DFT-PBEsol run on Co3Mn2Pd2Ni in P-4m2, tetragonal finished: volume = 12 Å³/atom
DFT-HSE06 run on CsAgCdTe2 in I-4m2, tetragonal finished: volume = 35 Å³/atom
DFT-r2SCAN run on SrMgSn2Se4 in P2/m, monoclinic finished: volume = 27 Å³/atom
PET-OMAD-S (machine-learned potential) run on K2InYI6 in R3 finished: volume = 45 Å³/atom
PET-OMAD-S+D3(BJ) (machine-learned potential) run on AgSbS16F6 in C2/c, monoclinic, at 2 GPa finished: volume = 18 Å³/atom [experiment: AgSbS16F6 (C2/c) at ambient pressure: volume = 21.92 Å³/atom (diffraction)]
r2SCAN+D3(BJ) run on C5H9Br4Hg2NO2 in P1, triclinic finished: volume = 15 Å³/atom
DFT-PBEsol run on SrCaO4 in C2, monoclinic finished: volume = 14 Å³/atom
DFT-r2SCAN run on VCoGe in P4/nmm, tetragonal finished: volume = 14 Å³/atom
r2SCAN+rVV10 run on PbLa2ZrO6 in R32 finished: volume = 17 Å³/atom
HSE06+D3 run on C6H3Br3 in C2/c finished: volume = 17 Å³/atom
PET-OMat-S (machine-learned potential) run on SrBiCuS2Se in Cmcm finished: volume = 24 Å³/atom
DFT-r2SCAN run on BaAg2SiO3Se in Cmm2, orthorhombic, -1% biaxial strain in the (100) plane finished: volume = 18 Å³/atom
HSE06+D3 run on C5H5NO in P41212 finished: volume = 9 Å³/atom [experiment: volume = 9.12 Å³/atom (295 K, diffraction)]
DFT-HSE06 run on SC16 gallium arsenide, -1% uniaxial strain along [110] finished: volume = 21 Å³/atom [experiment: unstrained GaAs (F-43m): volume = 22.59 Å³/atom (diffraction)]
rev-vdW-DF2 run on sulfur (S) in P3221, trigonal, +1.5% biaxial strain in the (11-20) plane (remark: doubtful: it relaxed to a cell whose proportions differ from the given one's by over 8%) finished: volume = 24 Å³/atom [experiment: unstrained S (Fddd): volume = 25.78 Å³/atom (diffraction)]
MACE-MPA-0 (machine-learned potential) run on ScGe3O6H3 in R3m, rhombohedral finished: volume = 14 Å³/atom
SevenNet-0 (machine-learned potential) run on MoReS2Te2 in Imm2, orthorhombic, +0.8% biaxial strain in the (001) plane finished: volume = 23 Å³/atom
PET-OMat-S (machine-learned potential) run on AlSc4N5 in R-3m, rhombohedral finished: volume = 11 Å³/atom
OFR2 run on ScLiAlSn in Pmmm, orthorhombic finished: volume = 19 Å³/atom
MACE-MPA-0 (machine-learned potential) run on V2NiRh in Cmcm, +1% uniaxial strain along [100] finished: volume = 13 Å³/atom
r2SCAN+D3(BJ) run on C8H8BrNSe2 in P21, monoclinic, at 2 GPa finished: volume = 11 Å³/atom
DFT-PBEsol run on AgCeCu2 in P63/mmc finished: volume = 18 Å³/atom
DFT-r2SCAN run on Mo4Ru5Al in P4/mmm finished: volume = 14 Å³/atom
DFT (LDA) run on Bi2AsSeCl in I-4m2, tetragonal, at 1 GPa finished: volume = 26 Å³/atom